Simulation summary

formula & space group & case & method & remark & result & lab value \\
\hline
S & C2, monoclinic & - & LDA & doubtful: it relaxed to a cell whose proportions differ from the given one's by over 8% & volume 20.7 Å³/atom & S (Fddd): volume 26.15 Å³/atom (293 K, diffraction) \\
Zr$_{4}$CN$_{3}$ & Pmmm, orthorhombic & - & GGA-PBE & - & lattice constant a 3.274 Å; lattice constant b 4.617 Å; lattice constant c 6.542 Å & - \\
CdPb & P-6m2 & (11-20) surface, 5.1 Å film & GGA-PBEsol & - & work function 3.84 eV & - \\
Co & - & (111) thin film, approximately 10 Å thick, with Pt on the outermost Co sites & vdW-DF & - & work function 5.29 eV & - \\
Nb$_{2}$O$_{5}$ & Pmmn, orthorhombic & - & GGA-PBEsol & - & calculated smallest direct gap 2.888 eV & Nb2O5 (orthorhombic, Pbam): band gap 3.5 eV \\
Ga$_{3}$PAsSb(11-20) surface & P3m1, trigonal & 6.2 Å thick layer & GGA-PBE & - & ionization energy 4.99 eV & - \\
CuPt-ordered InAs$_{0.5}$Sb$_{0.5}$ & R3m, rhombohedral & tin atom occupying an antimony lattice site (Sn$_{Sb}$), on 1 of 7 sublattice sites & r²SCAN & - & density of states within about 0.4 eV of the Fermi level 0.135 states/eV per atom & - \\
rutile SnO$_{2}$(100) surface & P4$_{2}$/mnm, tetragonal & 7.2 Å thick layer & PBE+D3 & - & ionization energy 8.11 eV & SnO2 (P42/mnm): ionisation energy 8.6 eV \\
CdHgSTe & R3m & Se substituting for Te, 1 in 7 & PET-OMat-S (machine-learned potential) & - & substitution energy -0.37 eV & - \\
Cd5MgS5Se & P31m & (10-10) surface, 6.2 Å film & r²SCAN & - & ionization energy 6.31 eV & - \\
GaP & - & (110) thin film, slab thickness of about 12 Å & PW91 & - & electron affinity 3.98 eV & - \\
delafossite LaCuO$_{2}$(11-20) surface & - & 5.7 Å thick layer & GGA-PBE & - & electron affinity 1.51 eV & - \\
δ-GaSe & P63mc & - & HSE06@PBE & - & calculated smallest direct gap 1.508 eV & GaSe (P63mc): band gap 3.5 eV (film, 1 layer, 77 K, scanning tunnelling spectroscopy) \\
ordered In₀.₅Ga₀.₅AlO₃ & Cm & - & GGA-PBEsol & - & lattice constant a 12.44 Å; lattice constant b 3.086 Å; lattice constant c 5.843 Å & - \\
PtCuSn$_{2}$(10-10) surface & P-3m1, trigonal & 14.1 Å thick layer & PET-MAD-S 1.6 (machine-learned potential) & - & surface energy 0.95 J/m2 & - \\
ordered Cd₀.₂₅Zn₀.₇₅Se₀.₂₅S₀.₂₅Te₀.₅ & Cm & - & PBE+D3 & - & energy of formation -0.55 eV/atom & - \\
spinel CdCr$_{2}$Se$_{4}$ & - & - & GGA-PBEsol & - & lattice constant a 10.68 Å; density 5.812 g/cm³; mean distance to the nearest neighbour 2.527 Å; mean distance from Cd to its 4 nearest neighbours 2.596 Å & a = 10.721 Å (spinel), density 5.675 g/cm³ (spinel, 298 K) \\
YInAlGaO6 & R3 & Sn substituting for In, 1 in 4 & GGA-PBEsol & doubtful & net spin moment of the cell 0.926 μB & - \\
BN & - & (110) thin film, approximately 8 Å thick, with Al on the outermost B sites & GGA-PBEsol & - & electron affinity 2.80 eV & - \\
YBi$_{3}$Cl$_{12}$ & Im-3m, cubic & - & LDA & - & calculated band gap 1.98 eV & - \\
skutterudite EuRu$_{4}$P$_{12}$ & - & osmium atom occupying a ruthenium lattice site (Os$_{Ru}$), on 1 of 8 sublattice sites & LDA & - & lattice constant a 7.976 Å; mean distance from the doped site to its 6 nearest neighbours 2.336 Å; change in volume per atom 0.198 % & - \\
ordered W$_{0.5}$Mo$_{0.5}$N & P3m1, trigonal & - & GGA-PBEsol & - & lattice constant a 2.836 Å; lattice constant c 11.41 Å & - \\
MoSi(001) surface & P2$_{1}$3, cubic & 9.7 Å thick layer & LDA & - & calculated band gap 0.00 eV & - \\
Sn$_{2}$SiGeS$_{4}$Se$_{4}$ & C2, monoclinic & - & GGA-PBEsol & - & static permittivity 10.5 & - \\